SnMg$_2$GeN$_4$ [Pmn2$_1$, no. 31] by LDA → cell volume per atom 12 A^3/atom
wurtzite gallium monophosphide, 1 GPa by PBEsol → cell volume per atom 20 A^3/atom; vs expt.: GaP (F-43m) at ambient pressure: volume = 20.24 Å³/atom (diffraction)
Cs2GeTe4Zn [I-42m, tetragonal] by vdW-DF-C09 → cell volume per atom 36 A^3/atom
Y2PSb [P4/mmm] by LDA → cell volume per atom 25 A^3/atom
FeB-type hafnium monosilicide, biaxial ε$_∥$ = +1.5%, (100) plane by r²SCAN → cell volume per atom 17 A^3/atom; vs expt.: unstrained HfSi (Pnma): volume = 16.97 Å³/atom (diffraction)
Ti$_2$SiC [P4/mmm, no. 123], +1% uniaxial deformation along [100] by PBEsol → cell volume per atom 13 A^3/atom
Gd3ScO [Pm-3m], at 3 GPa by AM05+U (remark: not the ground state) → cell volume per atom 22 A^3/atom
Ga$_3$CuLa [Fmm2, no. 42] by HSE06 → cell volume per atom 19 A^3/atom; vs expt.: Ga3CuLa (I4mm): volume = 19.17 Å³/atom (293 K, diffraction)
BaP$_2$ [I4$_1$/amd, no. 141] by PET-MAD-S 1.6 (machine-learned potential) → cell volume per atom 25 A^3/atom
AuLuSrS$_3$ [Cmcm, no. 63] by PBEsol → cell volume per atom 21 A^3/atom
PtSe [P4$_2$/mmc, no. 131] by LDA → cell volume per atom 21 A^3/atom
BaIn2O4 [Fd-3m], at 3 GPa by r²SCAN → cell volume per atom 16 A^3/atom; vs expt.: BaIn2O4 (P21/c) at ambient pressure: volume = 14.68 Å³/atom (diffraction)
PdZrP [P-62m, no. 189] by HISS → cell volume per atom 16 A^3/atom
indium monoantimonide-IV [Cmcm, no. 63], +1.2% uniaxial deformation along [001] by r²SCAN → cell volume per atom 29 A^3/atom; vs expt.: unstrained InSb (F-43m): volume = 33.98 Å³/atom (diffraction)
Pb$_3$SiGe$_4$ [Pmm2, no. 25] by PET-MAD-S 1.6 (machine-learned potential) → cell volume per atom 29 A^3/atom
SnZnTeO$_6$ [P312, no. 149] by MACE-MPA-0 (machine-learned potential) → cell volume per atom 12 A^3/atom
magnesium carbodiimide [I-42d, no. 122] by PBEsol → cell volume per atom 14 A^3/atom
Pd9In2Sn [P-3m1] by PBEsol → cell volume per atom 16 A^3/atom
Sr$_6$SiGeO$_2$ [Imm2, no. 44], 0.5 GPa by PBEsol → cell volume per atom 25 A^3/atom
CsKPdH2 [R3m] by PBEsol → cell volume per atom 28 A^3/atom
wurtzite zinc telluride, biaxial ε$_∥$ = +2%, (11-20) plane by PBEsol → cell volume per atom 29 A^3/atom; vs expt.: unstrained ZnTe (P63mc): volume = 27.59 Å³/atom (diffraction)
Nb3W5 [Pmm2] by r²SCAN → cell volume per atom 17 A^3/atom
Si7C [Pm] by HSE06 → cell volume per atom 17 A^3/atom
LiNaO [Cmmm, no. 65] by PBEsol → cell volume per atom 13 A^3/atom